DFT results

| formula | symmetry | system | functional | remark | result |
|---|---|---|---|---|---|
| Mn2Al5 | No. 194 | (10-10) face | r²SCAN | - | vacuum work function 4.33 eV |
| K2GeAs2 | Ibam | - | DD-r²SCANH with spin-orbit coupling | - | calculated band gap Eg 1.97 eV |
| Zr2BeAs | No. 11 | (10-1) face, slab: large | RPBE | - | RPBE adsorption energy of O -2.054 eV |
| Fe2VAl | Fm-3m | (110) surface, no spin | r²SCAN+rVV10 | - | surface energy γ 3.62 J m⁻² |
| CaCo2Si3 | No. 139 | (103) face, spin-unpolarized | r²SCAN | - | surface energy γ 1.58 J m⁻² |
| Lu7InTa8O32 | No. 5 | - | r²SCANh | - | E_f -3.43 eV per atom |
| Li2SrSiO4 | No. 152 | (10-14) face | band alignment in G0W0 (on r²SCAN's bands) | - | IP (G0W0) 8.04 eV; G0W0 electron affinity 0.17 eV |
| HfTi4N6 | No. 63 | dilute limit of Se doping | r²SCAN | - | N-site substitutional solution enthalpy of Se 3.12 eV; solution energy of Se on the N site at saturation 3.85 eV; change in supercell volume on replacing one nitrogen atom with selenium 13.6 Å³ |
| Al3BC | No. 194 | - | HSE | - | calculated band gap Eg 0.99 eV |
| Ga11CrSe30 | No. 1 | - | r²SCAN+rVV10 | - | cell volume per atom 25.0 Å3/atom |
| AgGa3(NO2)4(NO3)16 | P1 | - | r²SCAN+rVV10 | - | K0 16 GPa |
| Mg3RhSn | No. 63 | (170) face | GGA-PBEsol | - | surface energy γ 1.05 J m⁻² |
| Hf4C3N | No. 166 | - | r²SCAN+rVV10 | - | net spin moment 0.00 μB per atom |
| K2(H3PO4)(SeO4) | No. 7 | neutral O monovacancy | HSE | - | M_tot(with vacancy) − M_tot(pristine) 0.00 μ_B |
| triclinic CaHPO4 | No. 1 | - | an estimate of Ce³⁺'s light (r²SCAN+U ΔSCF and a learned potential's force constants) | - | predicted Stokes shift ΔS of the Ce³⁺ activator 0.22 eV; estimated FWHM of each of the two Ce³⁺ emission bands at 300 K 197 meV |
| Nd4Cu2O7 | C2/m | - | an optimally tuned hybrid (PBE-based) | 4f levels left out | calculated band gap indirectness (E_dir − Eg) from the optimally tuned hybrid 0.29 eV; tuned SR EXX fraction 29.6 %; spread of the WF selected for tuning 0.53 Å² |